DFT results

Q: What does PBEsol give for the (001) surface of α-ZnP2 (P43212) (4.6 Å film)?
A: The mean distance to the nearest neighbour is 2.215 Å, the distance between the film's outermost nuclei is 2.788 Å and the shortest distance between two atoms is 2.171 Å.

Task: estimate the PBE result for the (001) surface of VF2 (P42/mnm) (8.2 Å film).
Answer: surface energy 0.95 J/m²

Task: estimate the r2SCAN result for monoclinic In₃Al₂GaN₆ (No. 12).
Answer: hole mass (harmonic mean over directions) 0.584 m_e, shear modulus (Hill average) 129.5 GPa, Young's modulus (Hill average) 324.4 GPa and highest zone-centre vibration of the computed cell 622.2 cm⁻¹

Task: estimate the PBE result for a (112̄0) slab of trigonal La₂YLuO₆ (No. 156) (5.7 Å film).
Answer: ionization energy 3.91 eV

Q: What does LDA give for trigonal ZrTe₂O₈ (No. 164) (remark: doubtful: it includes the strain energy of another functional's geometry)?
A: The formation energy is -1.56 eV per atom.

Q: What does PBE give for a neutral vacant phosphorus site (site 2 of 2) in rhombohedral In₄P₂AsSb (No. 160) (32-atom cell) (remark: doubtful)?
A: The net spin moment of the cell is 0.482 μB and the largest spin moment on one atom is 0.049 μB.

Q: What does PBE give for β-Si₃N₄?
A: The mean electronic relative permittivity is 4.281, the long-wavelength refractive index (mean over directions) is 2.069 and the birefringence (extraordinary less ordinary index) is 0.020.
As measured, it has an electronic permittivity of 4 and a refractive index of 2.05 (β, at 589 nm, in the basal plane).

Task: estimate the r2SCAN result for orthorhombic AgAu₂In (No. 22) (remark: doubtful: it includes the strain energy of another functional's geometry).
Answer: energy of mixing from Au3In and Ag3In in the I4/mmm structure -43.63 meV/atom